DFT results

formula  space group  case  method  remark  result  experiment
Sr₄TiCoO₈  Cmmm  -  MACE-MPA-0 (machine-learned potential)  -  compression modulus 94 GPa  -
MoAsF₆  R3̄  -  mBJ  -  hole effective mass (harmonic mean over directions) 3.056 m₀; maximum local spin moment 2.674 μ_B  -
Li₅BiO₅  C2/m  -  r2SCAN  -  average distance from the Li site to its first coordination shell 2.112 angstrom  -
layered perovskite Ca₃Ti₂O₇  -  P = 10 GPa  PET-OMAD-S (machine-learned potential)  -  V/N 11.1 Å³ per atom  -
ScNbP2  P4/mmm  -  r2SCAN  -  theoretical density 4.827 g/cc; avg. NN distance r_NN 2.576 angstrom; lattice constant a 3.653 angstrom; length of lattice vector c 5.153 angstrom; mean Nb-site bond distance (CN = 6) 2.581 angstrom  -
Fe₃Si  Fm3̄m  uniaxial strain ε = -1.5% along [111]  r2SCAN  -  net magnetization 1.62 μB per atom  unstrained Fe3Si (Fm-3m): net moment = 1.2 μB/atom (roughly)
Ti4MnPd3  P4/mmm  -  AM05  -  D(E) averaged from about 0.2 eV below to about 0.2 eV above E_F 1.036 states/eV per atom  -
SrCu₄Sn₂  I4/mcm  ε_biax = +2.4% in the (001) plane  HSE12s  -  D(E) averaged from about 0.4 eV below to about 0.4 eV above E_F 0.259 states/eV per atom; average of the two in-plane principal stresses (tension taken as positive) 3.271 GPa  -
MnPd₉Au₂  P4/mmm  -  PBEsol+SOC  -  D(E) averaged from about 0.4 eV below to about 0.4 eV above E_F 1.121 states/eV per atom; maximum local spin moment 3.831 μ_B; highest atom-resolved orbital moment m_L in absolute value 0.014 μ_B  -
Ag₂CdGeS₃Te  Pc  -  r2SCAN  -  calculated band gap 0.95 eV  -
Mn₄AlC₂As  P6̄m2  ferromagnetic  PBEsol  -  V/N 10.7 Å³ per atom  -
Ni₃Ir₂Si₅  C2/m  -  PBEsol  -  V/N 12.2 Å³ per atom  -
Sn₄S₇Te  P3m1  at the lattice parameters of W₄S₇Te  rVV10  doubtful: the cells may differ in a second way, such as a distortion that only some of them made, so their differences needn't come from the stated change  D(E) averaged from about 0.4 eV below to about 0.4 eV above E_F 0.404 states/eV per atom  -
In₂Al₂P₃Sb  R3m  ε_biax = -2% in the (112̄0) plane  PBEsol  -  D(E) averaged from about 0.2 eV below to about 0.2 eV above E_F 0.089 states/eV per atom; total energy per atom referenced to zero strain 7.443 meV atom⁻¹; average of the two in-plane principal stresses (tension taken as positive) -2.351 GPa  -
Cr4NiGaS8  F-43m  -  PBEsol  -  C44 14.65 GPa; maximum local spin moment 2.584 μ_B; polycrystalline Poisson's ratio ν (Hill average) 0.402; longitudinal sound speed in the polycrystalline material 5.358 km s⁻¹; v_t (polycrystal) 2.172 km s⁻¹; Debye temperature from elastic constants 288.2 K  -
Sc9Al3N2  P-3m1  at 4 GPa  r2SCAN  -  relative volume change -3.955 %  -
C6H5BrN2  P-1  at 2 GPa  HSE06+D3  -  distance from bromine to the furthest atom in its first coordination sphere 2.078 angstrom; relative volume change -12.62 %  -
Ca₃FeNb₂O₉  P3̄m1  P = 3 GPa  MS-B86bl  doubtful: the run may have ended in a false, metastable or unconverged electronic or spin state  net magnetization 0.15 μB per atom  -
U2CoS5  C2/c  +4.5% biaxial strain in the (001) plane, other dimensions held  HISS  -  net magnetization 0.62 μB per atom  -
Fe₂Al₃Ga  Fd3̄m  -  HSE06  -  calculated band gap 0.00 eV  -
CaYSeS  P4mm  -  r2SCAN  -  compression modulus 73 GPa  -
γ''-NbNi₃  -  -  WC  -  calculated band gap 0.00 eV  -
NiMo7  P4/mmm  -  MS0  -  D(E) averaged from about 0.2 eV below to about 0.2 eV above E_F 0.706 states/eV per atom  -
VOCl  -  2D sheet  WC  -  E_vac − E_F 5.29 eV  -